Computed values

Formula; Symmetry; Case; Method; Remark; Result; lab value
CaMg3O4; Cmmm; -; GGA-PBEsol; -; calculated bandgap energy 4.03 eV; -
ordered CdGeAs0.5P1.5; C2, No. 5; +2% uniaxial strain along [100]; HSE; without LO-TO splitting; highest optical phonon frequency at Γ 376 cm-1; -
CsAgAsCl6; C2, No. 5; -; r²SCAN; -; cell volume per atom 33.9 Å3/atom; -
FeBe3; P4/mmm, No. 123; -; rVV10; not the ground state; formation energy -0.17 eV/atom; -
pyrite-type MgO2; -; -; HSE; -; calculated direct band gap 6.423 eV; MgO2 (Pa-3): optical gap = 4.41 eV (nanostructure, UV-Vis absorption)
WMo3S4Se2Te2; P3m1; -; rVV10; -; "lattice parameter along the a axis 3.335 angstrom; c-axis length 26.20 angstrom; crystal density 6.665 g/cm³; avg. NN distance r_NN 2.557 angstrom"; -
delafossite CuGaO2; -; at 10 GPa; r²SCAN; -; total (electronic + ionic) dielectric constant 9.5; -
Nb2Se3Te; P-6m2; -; r²SCAN+rVV10; -; lowest ω_opt(Γ) (< 0 if imaginary) 12.70 cm-1; -
SrCa2As2; P-3m1; -1.2% biaxial strain in the (0001) plane; GGA-PBEsol; -; cell volume per atom 29.4 Å3/atom; -
MgZrAuAg; F-43m, No. 216; -; WC; -; calculated bandgap energy 0.00 eV; -
YPt5Te; P4/mmm, No. 123; -; r²SCAN+SOC; -; cell volume per atom 18.4 Å3/atom; -
Sc2TaTi3Fe6; I4mm, No. 107; -; HSE; -; "mean density of states in a window of roughly ±0.4 eV centred on E_F 0.176 states/eV per atom; mixing enthalpy with respect to P4/mmm ScTi2Fe3 and P4/mmm ScTa2Fe3 -3.867 meV per atom"; -